LBO (LiB3O5) (Pna21) by vdW-DF-cx → lattice parameter a 8.415 Å, unit cell dimension b 7.393 Å, cell parameter along the c axis 5.202 Å [experiment: a = 8.444, b = 7.378, c = 5.142 Å (293 K, diffraction, on the paper's own axes)]
tetragonal CaC2 (I4/mmm) by DFT-HSE06 → lattice parameter a 3.880 Å, cell parameter along the c axis 6.384 Å [experiment: a = 3.88, c = 6.38 Å (C11)]
cubic CeRh3 (Pm-3m) by AM05 → lattice parameter a 3.991 Å [experiment: a = 4.012 Å (Cu3Au type)]
tetragonal Cr5B3 (I4/mcm) by revPBE+D3 → lattice parameter a 5.368 Å, cell parameter along the c axis 9.819 Å [experiment: a = 5.46 Å (Cr5B3 type)]
L12 NbRh3 by BEEF-vdW → lattice parameter a 3.908 Å [experiment: a = 3.865 Å (L1_2)]
cubic CaTiO3 by BEEF-vdW → lattice parameter a 3.895 Å [experiment: a = 3.897 Å (cubic perovskite, high-temperature phase, above 1634 K)]
tetragonal Hf3Ge2 (P4/mbm) by vdW-DF3-opt2 → lattice parameter a 7.111 Å, cell parameter along the c axis 3.669 Å [experiment: a = 7.06, c = 3.72 Å (U3Si2 type)]
rock-salt ThN (Fm-3m) by r2SCAN+rVV10 → lattice parameter a 5.156 Å [experiment: a = 5.159 Å (NaCl type, 298 K, melted, up to 1.2% oxygen impurity, Debye-Scherrer X-ray diffraction)]
monoclinic K2Mo3O10 (C2/c) by r2SCAN+rVV10 → lattice parameter a 13.835 Å, unit cell dimension b 7.788 Å, cell parameter along the c axis 8.843 Å, lattice angle β 99.30 degrees
alpha-Li3BO3 by DFT-PBE → lattice parameter a 3.298 Å, unit cell dimension b 9.216 Å, cell parameter along the c axis 8.379 Å, lattice angle β 101.48 degrees
KV4O10 (Cmcm) by PBE+D3 → lattice parameter a 3.661 Å, unit cell dimension b 11.441 Å, cell parameter along the c axis 19.081 Å [experiment: a = 3.678, b = 11.612, c = 18.633 Å (diffraction, on the paper's own axes)]
orthorhombic LaScO3 (Pnma) by revTPSS → lattice parameter a 5.795 Å, unit cell dimension b 8.094 Å, cell parameter along the c axis 5.681 Å [experiment: a = 5.794, b = 8.095, c = 5.678 Å (295 K, on the paper's own axes)]
Heusler Pd2ZrAl by rVV10 → lattice parameter a 6.499 Å [experiment: a = 6.39 Å (L2_1, polycrystal, powder XRD Rietveld)]
NaCaB5O6(OH)6·5H2O (P-1) by r2SCAN+D4 → lattice parameter a 6.579 Å, unit cell dimension b 8.694 Å, cell parameter along the c axis 12.698 Å, angle between the b and c axes 105.32 degrees, lattice angle β 90.40 degrees, unit-cell parameter γ 108.64 degrees
hexagonal InGaO3 (P63/mmc) by DFT-PBE → lattice parameter a 3.365 Å, cell parameter along the c axis 12.209 Å [experiment: a = 3.31, c = 12.039 Å (database record of J. Inorg. Nucl. Chem. 30)]
trigonal CaZn2N2 (P-3m1) by DFT-PBE → lattice parameter a 3.472 Å, cell parameter along the c axis 6.043 Å [experiment: a = 3.464, c = 6.01 Å (powder X-ray diffraction)]